Calculated properties

HfBaN₂O₈ (C2/m) | DD-r2SCANH | calculated minimum direct band gap: 6.925 eV
Ta₂BiInO₈ (P-1), -0.8% equibiaxial strain in (001) | r2SCAN+SOC | calculated minimum direct band gap: 3.555 eV
SnHgCu₂STe₃ (Cm), 1.5 GPa | HSEsol (remark: doubtful) | calculated minimum direct band gap: 0.511 eV
BiSrS₂Cl (C2/m) | DD-r2SCANH | calculated minimum direct band gap: 3.401 eV
Zn₂Hg₂CdS₅ (I-4m2) | DSH | calculated minimum direct band gap: 1.914 eV
BiP3 (R3) | HSE06 | calculated minimum direct band gap: 1.163 eV
HgCdC₄N₄Se₃S (P1) | PBEsol | calculated minimum direct band gap: 2.656 eV
magnesium germanium nitride (R3m), +1% uniaxial deformation along [0001], cell otherwise fixed | r2SCAN | calculated minimum direct band gap: 0.585 eV; vs measured: MgGeN2 (Pna21): band gap = 4.28 eV (film, optical transmittance)
zinc metatitanate (P-1), -1% equibiaxial strain in (001) | HSEsol | calculated minimum direct band gap: 4.942 eV; vs measured: unstrained ZnTiO3 (R-3): band gap = 3.1 eV
ordered Hg₀.₇₅Cd₀.₂₅S (P-43m), constrained to the Hg₃ZnS₄ lattice | HSE06 | calculated minimum direct band gap: 0.932 eV
SnPb₅Te₆ (C2/m), +2.25% equibiaxial strain in (100) | r2SCAN | calculated minimum direct band gap: 0.693 eV
In₂Sc₂Y₃N₇ (I4/mmm) | LDA | calculated minimum direct band gap: 0.210 eV
o-hafnium(IV) oxide (Pca2₁), +0.5% [100] uniaxial strain | CAM-B3LYP | calculated minimum direct band gap: 9.500 eV; vs measured: unstrained HfO2 (phase not stated): smallest direct gap = 5.9 eV
MgSbSe₂I (C2/m), +1.6% [100] uniaxial strain | PBEsol+D3(BJ) | calculated minimum direct band gap: 1.249 eV
Al₃Ga₄Sb₄As₃ (R3m) | HISS | calculated minimum direct band gap: 0.620 eV
PtS₂Cl₆ (P-1), 2 GPa | N12 | calculated minimum direct band gap: 1.711 eV
NaCaSb (F-43m), on the lattice of NaCaAs | r2SCAN50 | calculated minimum direct band gap: 4.538 eV
kesterite ZnCu₂GeTe₄, -0.5% equibiaxial strain in (110) | HISS | calculated minimum direct band gap: 1.274 eV | strain energy per atom: 0.468 meV/atom | average of the two in-plane principal stresses (tension taken as positive): -0.554 GPa
chalcopyrite zinc silicon diphosphide | HSE06 | calculated minimum direct band gap: 1.979 eV; vs measured: smallest direct gap = 2.96 eV (298 K)
Zn2SnGeN4 (I-4) | AK13 | calculated minimum direct band gap: 1.434 eV
GaCl₂I (C2/m), 4.5 GPa | DD-RSH-CAM | calculated minimum direct band gap: 5.280 eV
NSe₂O (P-1) | r2SCAN+D3(BJ) | calculated minimum direct band gap: 1.484 eV
Au₂BaO₄ (I4₁/a) | HISS+SOC | calculated minimum direct band gap: 3.970 eV
KBa2BiO (P4/mmm) | PBEsol0 | calculated minimum direct band gap: 1.335 eV